DFT results

## PbPd3 (Pm-3m, No. 221)
vdW-DF3-opt2 results
a: 4.074 Å
observed: a = 4.035 Å (L1_2)

## orthorhombic MnGdO3
DFT-LDA results
a: 5.466 Å
unit-cell parameter b: 7.423 Å
lattice parameter c: 5.184 Å
observed: a = 5.318, b = 5.866, c = 7.431 Å (orthorhombic distorted perovskite (Pbnm), single crystal, Pbnm setting, on the paper's own axes)

## As2O5 (P2_12_12_1, No. 19)
r²SCAN+rVV10 results
E_coh: 4.17 eV/atom
observed: cohesive energy = 4.32 eV per atom

## KYTe2O6 (Pnma, No. 62)
revPBE results
calculated energy gap: 3.49 eV

## TaYBa2O6 (Fm-3m, No. 225)
revPBE results
a: 8.564 Å
observed: a = 8.435 Å (diffraction)

## wurtzite InN (P6_3mc, No. 186)
LAK results
a: 3.589 Å
lattice parameter c: 5.787 Å
observed: a = 3.54, c = 5.71 Å (wurtzite)

## 2-MnP4
GGA-PBE results
a: 5.112 Å
unit-cell parameter b: 5.837 Å
lattice parameter c: 5.870 Å
α: 107.33 degrees
crystallographic angle β: 115.83 degrees
γ: 93.75 degrees
observed: a = 5.861, b = 5.104, c = 5.836 Å (diffraction, on the paper's own axes)

## zinc-blende InSb (F-43m, No. 216)
PBE+D3 results
remark: without LO-TO splitting
highest Γ-point phonon frequency: 174 cm-1
observed: highest zone-centre phonon = 179.5 cm⁻¹ (300 K, THz-TDS and far-FTIR reflectivity)

## Na3WO4Cl (P4/nmm)
GGA-PBE results
formation enthalpy: -2.11 eV/atom

## ZrS3 (P21/m)
r²SCAN results
remark: the highest of several in any direction
LO phonon frequency at Γ: 541 cm-1

## rock-salt CoO
r²SCAN results
V/N: 9.5 Å^3/atom
observed: volume = 9.71 Å³/atom (diffraction)

## chalcopyrite AlAgTe2
optB88-vdW results
a: 6.405 Å
lattice parameter c: 12.163 Å
observed: a = 6.309, c = 11.85 Å (chalcopyrite, 298 K)

## MnBi2Te4 (R-3m, No. 166)
r²SCANh, Reuss's bound, as under hydrostatic pressure results
bulk elastic modulus: 19 GPa

## NaCl-type BaO
PBE0 results
ε∞: 3.65
observed: electronic permittivity = 3.83

## Ba6Ge25 (P4_132, No. 213)
PBE+D3 results
a: 14.564 Å
observed: a = 14.563 Å (298 K, XRD)

## V4KO10 (Cmcm, No. 63)
r²SCAN results
formation enthalpy: -2.55 eV/atom

## pyrochlore Zr2Nd2O7
r²SCAN+D3 results
V/N: 13.8 Å^3/atom
observed: volume = 13.86 Å³/atom (diffraction)

## GaInO3 II
DFT-LDA results
V/N: 11.2 Å^3/atom
observed: volume = 11.42 Å³/atom (diffraction)

## WAg2O4 (Pnn2, No. 34)
GGA-PBEsol results
remark: without LO-TO splitting
highest Γ-point phonon frequency: 864 cm-1
observed: WAg2O4 (Fd-3m): highest zone-centre phonon = 912 cm⁻¹ (powder, micro-Raman)

## hexagonal GaS
optB88-vdW results
a: 3.630 Å
lattice parameter c: 15.608 Å
observed: a = 3.587, c = 15.492 Å (hexagonal)

## CrC6O6 (Pnma)
r²SCAN+rVV10 results
formation enthalpy: -0.77 eV/atom

## chalcocyanite (CuSO4)
B3LYP results
calculated minimum direct band gap: 3.68 eV

## Sn2K2S5 (C2/c, No. 15)
r²SCAN results
formation enthalpy: -0.92 eV/atom

## spinel Cr2FeS4 (Fd-3m, No. 227)
HSE06+D3 results
remark: D3 may have made this false
formation enthalpy: -1.17 eV/atom
observed: formation enthalpy = -488.4 kJ/mol (powder, 298.15 K, solid-state galvanic cell EMF)

## SnAu2K2S4 (P-1, No. 2)
r²SCAN+rVV10 results
formation enthalpy: -0.78 eV/atom

## Heusler SnTiCo2
LAK results
Co spin magnetic moment ms: 1.49 μB
Ti spin magnetic moment ms: 0.52 μB
observed: ordered moment = 1.03 μB (for Co, Moment per Co)

## AlB2-type MgB2 (P6/mmm)
SCAN results
bulk elastic modulus: 156 GPa
observed: bulk modulus = 151 GPa (X-ray powder diffraction in diamond anvil cell)

## RbTiO5P (Pna2_1, No. 33)
r²SCAN results
V/N: 13.9 Å^3/atom
observed: volume = 14.00 Å³/atom (diffraction)

## α-quartz GeO2 (P3121)
revPBE+D3 results
formation enthalpy: -1.54 eV/atom
observed: formation enthalpy = -551 kJ/mol (hexagonal, 298 K)

## rock-salt LiF
r²SCAN+D4 results
zone-center transverse-optic mode frequency ωTO: 325 cm-1
observed: zone-centre TO phonon = 307 cm⁻¹ (cubic)

## orthorhombic Ag8SiS6
r²SCAN+rVV10 results
remark: it relaxed far from the starting structure
formation enthalpy: -0.29 eV/atom

## spinel WNa2O4
r²SCAN+rVV10 results
E_coh: 5.51 eV/atom